Computed values

ZnGeS2 in #156 by vdW-DF3-opt1 => computed band gap 1.33 eV
Ga2AsBi in #122 by DFT-r2SCAN => computed band gap 0.00 eV
In2CoSc3 in #123, +1.2% biaxial strain in the (110) plane by DFT-HSE06 => computed band gap 0.00 eV
Al6PtRu5 in #12 by optB88-vdW => computed band gap 0.00 eV
Sc2LaSi3 in #123, on the lattice of LaSc2Al3 by DFT (LDA) => computed band gap 0.00 eV
2H-elemental silicon, +0.75% biaxial strain in the (0001) plane by DFT-r2SCAN => computed band gap 0.61 eV; vs experiment: unstrained Si (4-layer polytype, P63/mmc): band gap 1.2 eV (optical transmission)
GaSc2Y3N6 in #123 by DFT-r2SCAN => computed band gap 0.60 eV
Zn2Pt2CuLa in #66 by DFT-HSE06 => computed band gap 0.00 eV